Ca<sub>5</sub>Mg<sub>4</sub>Al (P4/mmm, no. 123) by PET-OMat-S (machine-learned potential) -> bulk modulus 26 GPa
Y<sub>2</sub>Ag<sub>2</sub>Ga<sub>3</sub> (C2/m, no. 12) by DFT-PBEsol -> bulk modulus 88 GPa
BaSr<sub>2</sub>Ca<sub>4</sub> (P3m1, no. 156) by DFT-PBEsol -> bulk modulus 14 GPa
MgZnLa<sub>2</sub>Sn<sub>2</sub> (Immm, no. 71) by PET-OMat-S (machine-learned potential) -> bulk modulus 52 GPa
KTlCl<sub>4</sub> (I4<sub>1</sub>/a, no. 88) by PET-OMAD-S (machine-learned potential) -> bulk modulus 13 GPa
TiNb<sub>2</sub>Ge<sub>6</sub> (C222, no. 21) by DFT-r2SCAN -> bulk modulus 146 GPa
SrCd<sub>6</sub>ZnAg<sub>3</sub> (Amm2, no. 38) by DFT-r2SCAN -> bulk modulus 60 GPa
Mg<sub>5</sub>In<sub>4</sub>Al (P4/mmm, no. 123) by DFT-PBEsol -> bulk modulus 47 GPa
LaCo<sub>2</sub>Zn<sub>5</sub> (Immm, no. 71) by SevenNet-l3i5 (machine-learned potential) -> bulk modulus 87 GPa
Ag<sub>2</sub>Cu<sub>5</sub> (I4/mmm, no. 139) by MACE-MPA-0 (machine-learned potential) -> bulk modulus 110 GPa
MgLa<sub>2</sub>Co<sub>2</sub> (P4/mbm, no. 127) by PET-OMat-S (machine-learned potential) -> bulk modulus 49 GPa
Mg<sub>2</sub>AgAlSe<sub>4</sub> (I-42m, no. 121) by DFT-PBEsol -> bulk modulus 54 GPa
Ta<sub>2</sub>WO<sub>6</sub> (P4<sub>2</sub>/mnm, no. 136) by DFT-PBEsol -> bulk modulus 275 GPa
Fe<sub>2</sub>CoGe (F-43m, no. 216) by DFT-PBEsol -> bulk modulus 226 GPa
Mn<sub>4</sub>ZnGaC<sub>2</sub> (P-6m2, no. 187) by DFT-r2SCAN (remark: doubtful) -> bulk modulus 142 GPa
BeS (P-3m1, no. 164) by r2SCAN+D3(BJ) -> bulk modulus 44 GPa; vs measured: BeS (F-43m): bulk modulus = 105 GPa
Cu<sub>2</sub>In<sub>2</sub>S<sub>3</sub>Te (C2, no. 5) by PET-MAD-S 1.6 (machine-learned potential) -> bulk modulus 63 GPa
Rb4K2AsP (C2/m) by MACE-MPA-0 (machine-learned potential) -> bulk modulus 15 GPa
CaYPS (R3m, no. 160) by MACE-MPA-0 (machine-learned potential) -> bulk modulus 66 GPa
TiCo<sub>2</sub>Al (Imm2, no. 44) by PET-OMat-S (machine-learned potential) -> bulk modulus 164 GPa
NbVNi<sub>6</sub> (P-6m2, no. 187) by DFT-PBEsol -> bulk modulus 237 GPa
Ca<sub>4</sub>As<sub>7</sub>P (Cm, no. 8) by DFT-r2SCAN -> bulk modulus 51 GPa
Ga<sub>7</sub>P<sub>3</sub>As<sub>4</sub> (R3m, no. 160) by DFT-PBEsol -> bulk modulus 76 GPa
Mg<sub>3</sub>Y<sub>3</sub>IrZn<sub>2</sub> (P-62m, no. 189) by DFT-PBEsol -> bulk modulus 64 GPa
VMoRu (P4/nmm, no. 129) by MACE-MPA-0 (machine-learned potential) -> bulk modulus 289 GPa
BiNO4 (Aem2) by rVV10 -> bulk modulus 39 GPa
Na3Sr3AsPSb (P-6) by MACE-MPA-0+D3(BJ) (machine-learned potential) -> bulk modulus 40 GPa
LiZnPO<sub>4</sub> (I-4, no. 82) by DFT-PBEsol -> bulk modulus 67 GPa
La<sub>5</sub>AsP<sub>3</sub>Sb (Cm, no. 8) by MACE-MPA-0 (machine-learned potential) -> bulk modulus 62 GPa
Hf3Ir2RhAl3 (P-62m) by DFT-PBEsol -> bulk modulus 179 GPa
Ti<sub>3</sub>Ni<sub>3</sub>GeSi<sub>2</sub> (P-62m, no. 189) by DFT-PBEsol -> bulk modulus 182 GPa
Ti<sub>4</sub>Ru<sub>5</sub>Sn (P4/mmm, no. 123) by PET-OMat-S (machine-learned potential) -> bulk modulus 201 GPa